Computed values

Compound, Space group, Theory, Result, experiment
Mg₄Cu₂Zn₃, C2/m, DFT (r2SCAN), Fermi-level DOS projected onto Cu 3d orbitals (per eV per Cu atom) 0.044; Fermi-level DOS projected onto Zn 3d orbitals (per eV per Zn atom) 0.004, -
Zr₂TiZn₆, P6/mmm, DFT (r2SCAN), magnetic moment 0.00 μB per atom, -
Y₂Co₄AlGe₃, P4̄m2, DFT (r2SCAN), logarithmic derivative of the magnetic moment with respect to volume 5.60; bulk modulus (K) 115 GPa, -
Mn2InO5, Pbam, r²SCAN+U, effective electron mass in the c direction 0.73 mₑ; electron effective mass along the b axis 4.3 mₑ, -
AgNbO(SeO₃)₂, Cmcm, r²SCAN+SOC, r2SCAN band gap with spin-orbit coupling 1.74 eV, "band gap 3.12 eV (powder, 295 K, diffuse reflectance)"
YTiSn, P4/nmm, DFT (r2SCAN), spectral reflectance R(λ) at 450 nm 46 %; spectral reflectance R(λ) at 550 nm 50 %; spectral reflectance R(λ) at 633 nm 48 %; spectral reflectance R(λ) at 650 nm 48 %, -
Fe2PtCl8, C2/m, r²SCAN+U+rVV10, E_above_hull 134 meV atom⁻¹; mass density 3.39 g/cm3; spin-orbit-corrected formation energy per atom -0.818 eV/atom, -
Fe4Pd5Pt2, C2/m, DFT (r2SCAN), Pt magnetic moment 0.43 Bohr magnetons, -